DFT results

At the r2SCAN meta-GGA level, Mn6Ge (P-1) shows a formation energy of -0.05 eV per atom. According to HSE06 hybrid DFT, Nb6Mg3O11 (P-3m1) has a calculated least direct gap of 1.68 eV. At the r2SCAN meta-GGA level, Sn2Ti6Hf3C6Sb4(0001) surface (P-31m) shows an adsorption energy of whole H2O in r2SCAN of -0.11 eV. At the r2SCAN meta-GGA level, skutterudite nickel triphosphide(310) surface (spin-unpolarized) shows a surface energy of 0.98 J/m². According to r2SCAN meta-GGA, Sn2PbO6 (P42/mnm) has a bulk modulus of 184 GPa. At the HSE06 hybrid DFT level, MgNi8Zn10Ga2Ge3 (Cm) shows a calculated band gap of 0.00 eV. According to r2SCAN meta-GGA, the (110) surface of Ti2BeAl (P4/mmm) has a surface energy of 1.89 J/m². According to r2SCAN meta-GGA, VP2O7 (P-1) has a volume of 12.6 Å³ per atom. In the lab, it shows a volume of 13.61 Å³/atom (293 K, diffraction). According to r2SCAN meta-GGA, TaZrSi2PS (P21/m) has a density of 6.68 g/cm³, an energy above competing phases of 261 meV/atom, a cohesive energy of 5.65 eV/atom and a states at Fermi level of 0.27 per eV per atom. According to TASK, YSc3O6 (Ia-3) has a calculated excess of the least direct gap over the band gap in TASK of 0.07 eV. At the r2SCAN meta-GGA level, KSr3Ir2Ta2O12 (Pn-3) shows a largest atomic moment of 0.23 μB, a magnetisation of 0.05 T, a size of the spin polarisation at Fermi level of 78 % and a lead of parallel spins over the best other order of 9 meV per magnetic atom. At the r2SCAN meta-GGA level, NbMgO3(10-12) surface (P-3c1) (remark: may be polar) shows a surface energy of 1.72 J/m².